{"compound": "monoclinic Bi2Sb2SeTe5", "space_group": "Pm, no. 6", "system": "ultrathin sheet, 2 monolayers", "method": "HSE06@PBE", "remark": "doubtful", "VBM depth below vacuum [eV]": 4.91}
{"compound": "La2O3", "space_group": "P-3m1", "system": "(0001) surface, 5.9 Å film", "method": "r2SCAN", "VBM depth below vacuum [eV]": 5.80}
{"compound": "monoclinic ordered Ga0.8Al0.2As", "space_group": "Cm, no. 8", "system": "(11-20) surface plane, 8.1 Å thin film", "method": "r2SCAN", "VBM depth below vacuum [eV]": 5.30}
{"compound": "aluminum nitride (AlN)", "system": "(10-10) surface plane, 13.6 Å thin film", "method": "PBE", "VBM depth below vacuum [eV]": 5.64, "experimental value": "AlN (P63mc): ionisation energy = 9.5 eV (air-exposed epitaxial film, unchanged after sputter and anneal, synchrotron ARUPS)"}
{"compound": "orthorhombic ordered NbAs0.5P0.5", "space_group": "Imm2, no. 44", "system": "(010) surface plane, 3.4 Å thin film", "method": "PBE", "VBM depth below vacuum [eV]": 4.90}
{"compound": "trigonal BaAg2S2", "space_group": "P-3m1, no. 164", "system": "(11-20) surface plane, 8.8 Å thin film", "method": "HSE06@PBE", "VBM depth below vacuum [eV]": 4.85}
{"compound": "3R-MoSSe", "space_group": "R3m", "system": "sheet, 2 layers", "method": "HSE06@PBE", "remark": "doubtful", "VBM depth below vacuum [eV]": 5.94}
{"compound": "monoclinic palladium selenite (PdSeO3)", "space_group": "P21/m, no. 11", "system": "ultrathin sheet, 2 monolayers", "method": "rev-vdW-DF2", "VBM depth below vacuum [eV]": 5.34}
{"compound": "phenacite-type germanium nitride", "system": "(0001) surface plane, 4.6 Å thin film", "method": "LDA", "VBM depth below vacuum [eV]": 6.41}
{"compound": "orthorhombic AlB2N3", "space_group": "Imm2, no. 44", "system": "(100) surface plane, 6.8 Å thin film", "method": "LAK", "VBM depth below vacuum [eV]": 5.78}
{"compound": "Cd3S2Se", "space_group": "P3m1", "system": "(11-20) surface, 4.3 Å film", "method": "HSE06", "VBM depth below vacuum [eV]": 6.51}
{"compound": "t-zirconia", "system": "(100) surface plane, 9.1 Å thin film", "method": "WC", "VBM depth below vacuum [eV]": 5.02}
{"compound": "α-cristobalite germanium dioxide", "space_group": "P41212, no. 92", "system": "(001) surface plane, 7.2 Å thin film", "method": "PBEsol+D3(BJ)", "VBM depth below vacuum [eV]": 8.02}
{"compound": "orthorhombic TiSnS4", "space_group": "Imma, no. 74", "system": "(110) surface plane, 7.6 Å thin film", "method": "PBEsol", "VBM depth below vacuum [eV]": 6.24}
{"compound": "cubic Sr2InPO6", "space_group": "Fm-3m, no. 225", "system": "(110) surface plane, 10.9 Å thin film", "method": "HSE06@PBE", "VBM depth below vacuum [eV]": 6.52}
{"compound": "rhombohedral B2NP", "space_group": "R3m, no. 160", "system": "(11-20) surface plane, 5.8 Å thin film", "method": "vdW-DF2", "VBM depth below vacuum [eV]": 5.68}
{"compound": "O1-NiO2", "space_group": "P-3m1", "system": "sheet, 3 layers", "method": "HSE06", "VBM depth below vacuum [eV]": 9.38}
{"compound": "rhombohedral ordered Mg0.2Hg0.8S", "space_group": "R3m, no. 160", "system": "(11-20) surface plane, 4.2 Å thin film", "method": "PBE", "VBM depth below vacuum [eV]": 5.78}
{"compound": "silicon nitride (Si3N4)", "system": "(0001) thin film, ~7 Å thick, outermost N replaced by Sb", "method": "HSE06@PBE", "VBM depth below vacuum [eV]": 5.72}
{"compound": "W2Te3S", "system": "sheet", "method": "PBEsol", "VBM depth below vacuum [eV]": 4.83}
{"compound": "orthorhombic MgCd2S3", "space_group": "Pmn21, no. 31", "system": "(100) surface plane, 4.1 Å thin film", "method": "PBEsol", "VBM depth below vacuum [eV]": 6.19}
{"compound": "gallium phosphide (GaP)", "system": "(110) surface plane, 3.8 Å thin film", "method": "revPBE", "VBM depth below vacuum [eV]": 5.42, "experimental value": "ionisation energy = 5.98 eV (single crystal, (110) face, 1x1 surface)"}
{"compound": "trigonal ordered InAs0.5Sb0.5", "space_group": "P3m1, no. 156", "system": "(11-20) surface plane, 8.9 Å thin film", "method": "PBEsol", "VBM depth below vacuum [eV]": 4.92}
{"compound": "ordered Sb2Se0.5Te2.5", "system": "neutral Te monovacancy (site 2 of 3) in a sheet, 20 atoms per supercell", "method": "PBE", "remark": "doubtful", "VBM depth below vacuum [eV]": 4.65}
{"compound": "monoclinic ordered GaP0.5As0.5", "space_group": "C2/m, no. 12", "system": "(001) surface plane, 6.7 Å thin film", "method": "PBEsol", "VBM depth below vacuum [eV]": 5.01}
{"compound": "zircon-type LuVO4", "space_group": "I41/amd", "system": "(110) surface, 4.9 Å film", "method": "PBEsol", "VBM depth below vacuum [eV]": 7.71}
{"compound": "GeSiC", "space_group": "P3m1", "system": "(11-20) surface, 10.0 Å film", "method": "PBE", "VBM depth below vacuum [eV]": 4.61}
{"compound": "tetragonal SnSi2Ge3", "space_group": "I-4m2, no. 119", "system": "(100) surface plane, H-terminated 8.1 Å slab", "method": "r2SCAN", "VBM depth below vacuum [eV]": 4.47}
{"compound": "monoclinic AlB3N2P2", "space_group": "Cm, no. 8", "system": "ultrathin sheet, 2 monolayers", "method": "PBE+D3(BJ)", "remark": "doubtful", "VBM depth below vacuum [eV]": 5.34}
{"compound": "γ-GaSe", "space_group": "R3m", "system": "sheet, 3 layers", "method": "r2SCAN+D3(BJ)", "VBM depth below vacuum [eV]": 5.56, "experimental value": "GaSe (P-6m2): ionisation energy = 5.4 eV (ultraviolet photoemission in ultrahigh vacuum)"}
{"compound": "anatase hafnium oxide", "space_group": "I41/amd, no. 141", "system": "(100) surface plane, 6.0 Å thin film", "method": "HSE06@PBE", "VBM depth below vacuum [eV]": 7.65}
{"compound": "monoclinic ordered Zr0.5Ti0.5O2", "space_group": "Pc, no. 7", "system": "(010) surface plane, 14.9 Å thin film", "method": "PBE", "VBM depth below vacuum [eV]": 7.20}